When SnGeSSe (Pmmn) is calculated with DFT-LDA, the formation energy is -0.39 eV per atom. When CuInTe2 (I-42d) (-1.5% biaxial strain in the (110) plane, other dimensions held) is calculated with GGA-PBEsol, the energy relative to the unstrained cell is 5.085 meV/atom and the mean in-plane stress, positive in tension is -1.905 GPa. We ran r²SCAN on CuAlSTe (Cc) (+3% biaxial strain in the (001) plane, other dimensions held) and found that its static dielectric constant is 9.9. When YScSe2 (R3m) is calculated with GGA-PBEsol (remark: doubtful), the Drude plasma energy (along c) is 1.661 eV. When Al2SiTe (I-42d) is calculated with PET-OMat-S (machine-learned potential), the formation energy is -0.15 eV per atom. When rutile-type IrO2 is calculated with GGA-PBEsol, the resistivity times mean free path, ρλ (along c) is 15.38 10⁻¹⁶ Ω m². When rocksalt ScSb is calculated with DFT-LDA, the volume is 23.6 Å³ per atom. In the lab, it shows a volume of 24.87 Å³/atom (diffraction). We ran optB88-vdW on RuCoAl (Cmcm) (remark: doubtful: it includes the strain energy of another functional's geometry) and found that its formation energy is -0.18 eV per atom. We ran r2SCAN+rVV10 on Ni3AuIn4 (Im-3m) and found that its density of states within about 0.2 eV of the Fermi level is 0.355 states/eV per atom. We ran GGA-PBEsol on BeCd3Te4 (Cm) and found that its calculated band gap is 1.04 eV. When FeP2 (I4/mcm) is calculated with HISS, the volume is 11.1 Å³ per atom. We ran GW (G0W0@PBE) on AlCl2I (C2/m) and found that its calculated smallest direct gap is 6.405 eV. When TaNb2MoP4 (Pmm2) is calculated with HSE, the calculated band gap is 0.00 eV. We ran PET-MAD-S 1.6 (machine-learned potential) on AsNO (Cc) (remark: without LO-TO splitting) and found that its highest zone-center phonon frequency is 994 cm⁻¹. We ran MACE-MPA-0 (machine-learned potential) on CaZrSn2O7 (C2) and found that its bulk modulus is 94 GPa. When Ta5Cr (C2/m) (+1% uniaxial strain along [001]) is calculated with PET-OMat-S (machine-learned potential), the lowest optical phonon at the zone centre (negative if imaginary) is 88.68 cm⁻¹. We ran r2SCAN+rVV10 on Zr2Cr3Ir (R-3m) and found that its formation energy is -0.18 eV per atom. When Na3PSe4 (Pmn21) (on the lattice of Ag3PSe4) is calculated with r²SCAN (remark: without LO-TO splitting), the highest zone-center phonon frequency is 464 cm⁻¹. We ran r²SCAN on NiZn4Cu2 (I4/mmm) and found that its volume is 13.4 Å³ per atom. We ran r²SCAN on SnGe2Te6 (C2/c) and found that its density is 5.168 g/cm³, its mean distance to the nearest neighbour is 2.617 Å, its lattice constant a is 14.69 Å, its lattice constant b is 14.70 Å, its lattice constant c is 6.748 Å and its β of the conventional cell is 114.7 °. We ran HSE on BaAuSb (I4_1md) and found that its calculated band gap is 0.00 eV. When C15 LaIr2 is calculated with optPBE-vdW, the calculated band gap is 0.00 eV. Measurements on LaIr2 (Fd-3m) find a band gap of 0 eV (a metal, no gap). When W2MoS6 (Cm) (+2.4% biaxial strain in the (001) plane) is calculated with r2SCAN+D3(BJ) (remark: without LO-TO splitting), the highest zone-center phonon frequency is 450 cm⁻¹. When Zr3Ge (Pm-3m) is calculated with DFT-LDA (remark: doubtful: it includes the strain energy of another functional's geometry), the formation energy is -0.42 eV per atom.